First-principles data

- orthorhombic SbAsS3 (space group #31): LDA (remark: doubtful: it includes the strain energy of another functional's geometry) formation energy -0.26 eV/atom
- sulvanite (Cu3VS4): LAK formation energy -0.80 eV/atom
- rhombohedral SiC (space group #166): rev-vdW-DF2 (remark: doubtful: it includes the strain energy of another functional's geometry) formation energy 0.04 eV/atom [measured: SiC (β, cubic, F-43m): formation enthalpy -65.3 kJ/mol (298 K)]
- trigonal Ge2Sc2Se5 (space group #164), 2D sheet, 1 layer: PET-OMat-S (machine-learned potential) (remark: doubtful: it includes the strain energy of another functional's geometry) formation energy -0.98 eV/atom
- rhombohedral K3LiNb4O12 (space group #160): LDA (remark: doubtful: it includes the strain energy of another functional's geometry) formation energy -2.79 eV/atom
- hexagonal RbZnCl3 (space group #194): MACE-MPA-0+D3(BJ) (machine-learned potential) formation energy -1.69 eV/atom
- tetragonal Nb3B2 (space group #127): GGA-PBE formation energy -0.66 eV/atom
- Th3Rh3Al2Ga (space group Amm2): LDA (remark: doubtful: it includes the strain energy of another functional's geometry) formation energy -0.88 eV/atom
- FePtNi6 (space group Fm-3m): LDA (remark: doubtful: it includes the strain energy of another functional's geometry) formation energy -0.03 eV/atom
- orthorhombic HfTiO4 (space group #31): GGA-PBE formation energy -3.19 eV/atom [measured: HfTiO4 (orthorhombic alpha-PbO2 type, disordered, Pbcn): formation enthalpy -2034 kJ/mol (powder, 298 K, oxide-melt solution calorimetry with tabulated oxide enthalpies)]
- ScInN2 (space group P4/mmm): LDA (remark: doubtful: it includes the strain energy of another functional's geometry) formation energy -1.10 eV/atom
- rhombohedral Sb2SeTe2 (space group #160): PBE+D4 formation energy -0.18 eV/atom